LiCaPO4 (P31c): calculated and measured properties

Volume. Calculations give 11.62 Å³/atom with DFT (PBEsol), 11.77 Å³/atom with PBE0, 11.4 Å³/atom with r2SCAN0 and 11.56 Å³/atom with r2SCAN meta-GGA. Measurements give 11.63 Å³/atom (diffraction).